compound & symmetry & case & method & remark & result & experiment \\
\hline
RbZnCl3 & P63/mmc & - & MACE-MPA-0+D3(BJ) (machine-learned potential) & - & formation enthalpy -1.7 eV atom⁻¹ & - \\
zinc aluminum selenide & No. 82 & cadmium on the aluminum site (site 1 of 2), 1 in 10 & WC & doubtful: it includes the strain energy of another functional's geometry & substitution energy 2.1 eV & - \\
MoSn$_2$S$_6$ & No. 148 & - & rev-vdW-DF2 & doubtful: the cell's symmetry or starting geometry may have kept it from a lower structure & average nearest-neighbor distance 2.466 Å & - \\
Ta$_2$Nb$_3$P$_5$ & No. 187 & neutral phosphorus vacancy (site 3 of 3), 30-atom cell & DFT (PBEsol) & - & average outward breathing displacement of the defect's nearest neighbours -0.009 Å; largest displacement of a host atom 0.040 Å & - \\
calcium molybdate & - & slab model of the (001) surface, about 8 Å thick, with Se for the outermost O & DFT (PBEsol) & - & average nearest-neighbor distance 1.994 Å; thickness excluding van der Waals radii 9.194 Å; d$_{NN}$ between a substituted site and the rest of the film 2.300 Å & - \\
MnP-type NiSi & Pnma & - & AM05 & doubtful: it includes the strain energy of another functional's geometry & formation enthalpy -0.6 eV atom⁻¹ & formation enthalpy -86.3 kJ/mol \\
α-bismuth selenide & - & phosphorus on the selenium site (3-fold site), 8.33% P & PBE+D3(BJ) & - & cell parameter a 4.110 Å; unit cell dimension c 28.23 Å; average bond length at the dopant site (3 nearest neighbors) 2.740 Å; relative change in volume per atom -2.346 % & - \\
low quartz (silica) & - & (0001) slab, 9.1 Å film & LAK & - & ionization potential 8.7 eV & SiO2 (amorphous): ionisation energy 9.4 eV \\
(010)-oriented Sr2PbO4-type cadmium stannate surface & - & 14.9 Å film & HSE06@PBE & - & calculated minimum direct energy gap 1.928 eV & - \\
(0001)-oriented trigonal tellurium surface & - & 7.9 Å film & PET-OMat-S (machine-learned potential) & - & γ$_{surf}$ 0.4 J m⁻² & - \\
(010)-oriented SnGe$_4$Se$_2$Te$_3$ surface & No. 8 & 4.1 Å film & PET-OMat-S (machine-learned potential) & - & γ$_{surf}$ 0.2 J m⁻² & - \\
chalcopyrite CuAlS2 & I-42d & I substituting for S, 1 in 16 & DFT (PBE) & - & cell parameter a 5.393 Å; unit cell dimension c 10.68 Å; average bond length at the dopant site (4 nearest neighbors) 2.996 Å; relative change in volume per atom 3.385 % & - \\
GaAl2N3 & Cm & neutral N vacancy (site 6 of 6), 24-atom cell, from the pure elements & PET-OMat-S (machine-learned potential) & - & ΔE$_f$ 4.2 eV & - \\
(001)-oriented silver pertechnetate surface & No. 88 & 11.1 Å film & DFT-LDA & - & ionization potential 7.1 eV & - \\
half-Heusler TiCoSb & F-43m & neutral Co vacancy, 24-atom cell, from the pure elements & DFT (r2SCAN) & - & ΔE$_f$ 2.1 eV & - \\
Ga3Al3AsSb5 & Cm & - & DFT-LDA & - & formation enthalpy -0.2 eV atom⁻¹ & - \\
Ta$_2$Ti$_2$P$_3$N & No. 139 & - & PBE+rVV10L & doubtful: it includes the strain energy of another functional's geometry & formation enthalpy -0.8 eV atom⁻¹ & - \\
TaNb$_2$C$_3$ & No. 71 & bismuth on the tantalum site, under +2% of biaxial strain in the (001) plane ({110} on the underlying cubic axes), 1 in 5 & DFT-LDA & - & cell parameter a 3.190 Å; b 4.510 Å; unit cell dimension c 9.405 Å; average bond length at the dopant site (6 nearest neighbors) 2.338 Å; relative change in volume per atom 1.398 % & - \\
ZrSn$_3$Se$_2$S$_6$ & No. 12 & - & hybrid DFT (HSE06) & - & calculated band-gap energy 1.2 eV & - \\
(11-20)-oriented ferroelectric lithium niobate surface & - & 5.1 Å film & DFT (PBE) & - & ionization potential 6.4 eV & - \\
(100)-oriented AgCuAl$_2$ surface & No. 44 & 7.3 Å film & PW91 & doubtful & density of states N(E) averaged over approximately E$_F$ ± 0.2 eV 0.237 states/eV per atom & - \\
A15 V3Ga & Pm-3n & - & DFT (PBE) & - & largest local magnetic moment (spin contribution) 0.202 μ_B & - \\
(110)-oriented Pb$_2$SSe surface & No. 123 & 6.0 Å film & HSEsol & - & calculated band-gap energy 1.8 eV & bulk PbS0.5Se0.5 (alloy, Fm-3m): band gap 0.33 eV (300 K) \\
diamond cubic Si & Fd-3m & (110) surface, 15.4 Å film, hydrogen-capped & revTPSS & - & electron affinity χ 3.9 eV & - \\